Calculated properties

Compound	Space group	Functional	Remark	Incompressibility [GPa]	measured
HfTa3V4	#65	MACE-MPA-0 (machine-learned potential)	-	145	-
CePdSi	P63/mmc	DFT (PBEsol)	-	110	-
WC-type ZrSe	-	DFT (r2SCAN)	-	126	-
Al2SnS	I-42d	DFT (r2SCAN)	-	57	-
TiMo3Co8	#156	PET-OMat-S (machine-learned potential)	-	189	-
CrGa2	P6/mmm	DFT (LDA)	doubtful: it relaxed to a cell whose proportions differ from the given one's by over 8%	161	-
Cd2Hg4Se3Te3	#156	DFT (PBEsol)	-	46	-
LiGe2P3	#44	PET-OMAD-S (machine-learned potential)	-	55	-
Hf3B2	#127	hybrid DFT (HSE06)	-	166	-
MnFe4Pd4Ni	#99	PET-OMat-S (machine-learned potential)	-	145	-
CoAg3	#221	optB88-vdW	-	103	-
YInRu2O7	#74	DFT (r2SCAN)	not the ground state	209	-
1T-TiTe2	-	r2SCAN+D3(BJ)	-	33	bulk modulus 28.6 GPa (1T, CdI2-type trigonal, powder, high-pressure synchrotron XRD)
Sr2ScIn3O8	#166	DFT (PBEsol)	-	127	-
Cr4CoRh	#216	DFT (PBEsol)	-	264	-
ZrAu4	#87	EAM (force field)	-	134	-